Calculated properties

MS-B86bl run on Ba3Nb2ZrO9 in P-3m1, #164 finished: calculated band gap = 0.00 eV
hybrid DFT (HSE06) run on Ti6PtIn in Pm-3, #200, external pressure of 3 GPa finished: calculated band gap = 0.00 eV
DFT (PBEsol) run on K2MnGeF6 in R-3, #148, (0001) biaxial strain, ε = -2% finished: calculated band gap = 1.88 eV
hybrid DFT (HSE06) run on CaInI3 in P2_1/m, #11 finished: calculated band gap = 3.37 eV
DFT (LDA) run on BaSrYVO6 in I-4, #82 finished: calculated band gap = 1.52 eV
evGW0@r2SCAN run on C8H10N2O6 in P1, #1, external pressure of 1.5 GPa finished: calculated band gap = 6.22 eV
rVV10 run on C10H4F3NO2S in P2_1/c, #14, external pressure of 6 GPa finished: calculated band gap = 2.53 eV
r2SCAN0 run on LiNbRuSi in F-43m, #216 finished: calculated band gap = 1.65 eV
MVS run on TiMnFePt in Pmmm, +2.4% uniaxial strain along [001] (remark: doubtful) finished: calculated band gap = 0.00 eV
DFT (PBEsol) run on V8Ga4BC3 in R3m, #160, (0001) biaxial strain, ε = -0.8% finished: calculated band gap = 0.00 eV
hybrid DFT (HSE06) run on FeCo3Pd in Imm2, #44 finished: calculated band gap = 0.00 eV
hybrid DFT (HSE06) run on copper cadmium germanium sulfide (Cu2CdGeS4) in P1, #1 finished: calculated band gap = 1.57 eV; vs lab value: Cu2CdGeS4 (orthorhombic, Pmn21): band gap = 2.05 eV
AM05 run on MgPb2ZnTe4 in Pmm2, #25, with the lattice vectors of MgCd2ZnTe4 (remark: doubtful: the cells may differ in a second way, such as a distortion that only some of them made, so their differences needn't come from the stated change) finished: calculated band gap = 0.00 eV
DFT (r2SCAN) run on TbMnSb2 in P4/nmm, #129, ε_biax = +2.4% in the (001) plane, all other strains zero finished: calculated band gap = 0.00 eV
hybrid DFT (HSE06) run on Nb2MoO8 in Cmm2, #35, external pressure of 5 GPa finished: calculated band gap = 2.51 eV
LDA+SOC run on 1T-tantalum disulfide, -2.25% uniaxial deformation along [11-20] finished: calculated band gap = 0.00 eV
DD-RSH-CAM run on YTaN2O in Fmmm, #69, with the lattice vectors of LaTaN2O finished: calculated band gap = 1.77 eV; vs lab value: unstrained YTaN2O (alloy, Pnma): band gap = 2.1 eV (diffuse reflectance)
hybrid DFT (HSE06) run on Zr3O in R-3c, #167, +2.25% uniaxial deformation along [11-20] finished: calculated band gap = 0.00 eV
hybrid DFT (HSE06) run on RuIr2Si2 in P-3m1, #164 finished: calculated band gap = 0.00 eV
r2SCAN+D4 run on sulfur trioxide (SO3) in P2_1/c, #14, applied [001]–[010] shear of +6.75% finished: calculated band gap = 6.14 eV
DFT (r2SCAN) run on Mg2Al6N in Fm-3m, on the lattice of Mg2Sc6N finished: calculated band gap = 0.00 eV
DFT (PBEsol) run on CrRuPd6 in P4/mmm, #123 finished: calculated band gap = 0.00 eV
SCAN+rVV10 run on Pb5Mg2Se2Te5 in R3m, #160 finished: calculated band gap = 0.61 eV
HSE06+D3(BJ) run on CH3SiNO in Pnma, #62, external pressure of 6 GPa finished: calculated band gap = 6.59 eV
DFT (PBEsol) run on MgNb2O5 in Cmcm, #63 (remark: doubtful: the gap is so narrow that the bands may be crossed or inverted) finished: calculated band gap = 0.07 eV
DFT (LDA) run on Fe3GaZn2 in P4/mmm, #123 (remark: doubtful: it relaxed to a cell whose proportions differ from the given one's by over 8%) finished: calculated band gap = 0.00 eV
DFT (LDA) run on Sc2S2Se in R-3m, #166 finished: calculated band gap = 1.60 eV
hybrid DFT (HSE06) run on Lu2ScAuO6 in P-1, #2 finished: calculated band gap = 3.47 eV
DFT (LDA) run on CsRbLi2Br4 in Imm2, #44, applied [100]–[010] shear of +3.6% finished: calculated band gap = 3.93 eV
evGW@r2SCAN run on LiCdInTe2Se in P1, #1, P1 ordering, 50% unlike pairs finished: calculated band gap = 1.91 eV
DFT (PBEsol) run on La3Si4Sn2 in C2/m, on the lattice of La3Ga4Sn2 finished: calculated band gap = 0.00 eV
GW (G0W0@HSE06) run on SiH2Br2 in C2/c, #15 finished: calculated band gap = 7.87 eV